Simulation summary

Task: estimate the r²SCAN result for rhombohedral Ba₂MgAu₆Si (No. 166).
Answer: lattice parameter a 6.794 Å and length of lattice vector c 18.36 Å

Q: What does HSE give for monoclinic ordered PbSe₀.₅Te₀.₅ (No. 12)?
A: The lattice parameter a is 7.761 Å, the b is 13.50 Å, the length of lattice vector c is 7.766 Å, the density is 8.063 g/cc, the mean nearest-neighbor separation is 3.103 Å and the β angle of the conventional unit cell is 109.4 deg.

Q: What does r²SCAN give for rhombohedral Sr₂PdZnAl₆ (No. 148)?
A: The lattice parameter a is 6.612 Å and the length of lattice vector c is 17.31 Å.

Q: What does r²SCAN give for P substituting for N in Mo2AlN (P63/mmc) (12.5% P)?
A: The lattice parameter a is 2.861 Å, the length of lattice vector c is 14.76 Å, the average bond length at the dopant site (6 nearest neighbors) is 2.307 Å and the ΔV_atom/V_atom is 2.590 %.

Task: estimate the r²SCAN result for substitutional boron on the oxygen site (site 1 of 3) in gamma-Ti₃O₅ (No. 15) (1-in-20 replacement).
Answer: lattice parameter a 10.08 Å, b 5.100 Å, length of lattice vector c 7.200 Å, average bond length at the dopant site (4 nearest neighbors) 2.034 Å and ΔV_atom/V_atom 1.394 %

Q: What does r²SCAN give for trigonal AuAgCuIn (No. 156)?
A: The lattice parameter a is 3.031 Å and the length of lattice vector c is 8.788 Å.

Q: What does HSE give for orthorhombic BaZn₂Si₂O₇ (No. 63)?
A: The lattice parameter a is 12.96 Å, the b is 7.911 Å and the length of lattice vector c is 6.620 Å.

Task: estimate the r2SCAN+D3(BJ) result for substitutional mercury on the gallium site (site 2 of 3) in monoclinic In₃Ga₃SeTe₅ (No. 8) (1-in-9 replacement).
Answer: lattice parameter a 17.78 Å, b 4.173 Å, length of lattice vector c 10.70 Å, average bond length at the dopant site (4 nearest neighbors) 2.769 Å and ΔV_atom/V_atom -0.368 %

Task: estimate the r²SCAN result for tetragonal CaPt₂B₂C (No. 139).
Answer: lattice parameter a 3.822 Å and length of lattice vector c 10.61 Å

Q: What does HSE give for substitutional boron on the silicon site in high-pressure clinoenstatite (MgSiO₃) (No. 15) (1-in-8 replacement)?
A: The lattice parameter a is 9.302 Å, the b is 8.858 Å, the length of lattice vector c is 4.948 Å, the average bond length at the dopant site (4 nearest neighbors) is 1.495 Å and the ΔV_atom/V_atom is -2.185 %.

Q: What does r²SCAN give for monoclinic Ni₃Se₄O₁₀Cl₂ (No. 12) (remark: not the ground state)?
A: The lattice parameter a is 7.254 Å, the b is 13.79 Å and the length of lattice vector c is 5.753 Å.
As measured, it has a = 7.17, b = 13.7, c = 5.63 Å (powder, rotation electron diffraction, on the paper's own axes).

Task: estimate the r²SCAN result for Cu substituting for Hg (site 1 of 2) in Hg3ZnTe4 (I-42m) (1 in 12).
Answer: lattice parameter a 6.421 Å, length of lattice vector c 12.74 Å, average bond length at the dopant site (4 nearest neighbors) 2.607 Å and ΔV_atom/V_atom -2.562 %

Q: What does r²SCAN give for substitutional copper on the lead site (next to 6 Te) in trigonal Pb₂SnSTe₂ (No. 156) (1-in-8 replacement)?
A: The lattice parameter a is 4.446 Å, the length of lattice vector c is 10.89 Å, the average bond length at the dopant site (6 nearest neighbors) is 2.932 Å and the ΔV_atom/V_atom is -0.201 %.

Q: What does GGA-PBEsol give for a (11-20) film of BaZnGe (about 9 Å thick)?
A: The lattice parameter a is 7.586 Å, the b is 9.677 Å, the mean nearest-neighbor separation is 2.707 Å and the height difference Δz between the highest and lowest atoms is 6.831 Å.

Q: What does HSE give for substitutional carbon on the oxygen site (site 2 of 8) in triclinic BiTaO₄ (No. 2) (dopant: C, 6.25%)?
A: The lattice parameter a is 5.636 Å, the b is 7.937 Å, the length of lattice vector c is 7.772 Å, the average bond length at the dopant site (2 nearest neighbors) is 2.243 Å and the ΔV_atom/V_atom is 2.848 %.

Q: What does r²SCAN give for substitutional aluminum on the germanium site in tetragonal Cs₂GeF₂Cl₄ (No. 139) (1-in-4 replacement)?
A: The lattice parameter a is 6.921 Å, the length of lattice vector c is 10.50 Å, the average bond length at the dopant site (2 nearest neighbors) is 1.743 Å and the ΔV_atom/V_atom is -1.755 %.